First-principles data

full-Heusler FeCo2In, +1% uniaxial strain parallel to [111]
functional: PET-OMat-S (machine-learned potential)
mean atomic volume: 13.4 Å³/atom
experiment: unstrained FeCo2In (Fm-3m): volume = 11.67 Å³/atom (diffraction)

cubic Ca3Cu8 (space group Im-3m)
functional: DFT-r2SCAN
mean atomic volume: 16.8 Å³/atom